First-principles data

r2SCAN+rVV10 run on CoMn2Br6 (No. 58) finished: magnetization M = 0.00 μB/atom
r2SCAN+rVV10 run on Cu2O(SeO3) (P-1) finished: magnetization M = 0.00 μB/atom [observed: Cu2O(SeO3) (P213): net moment = 0.143 μB/atom (at 2 K, by SQUID magnetometry, on a single crystal)]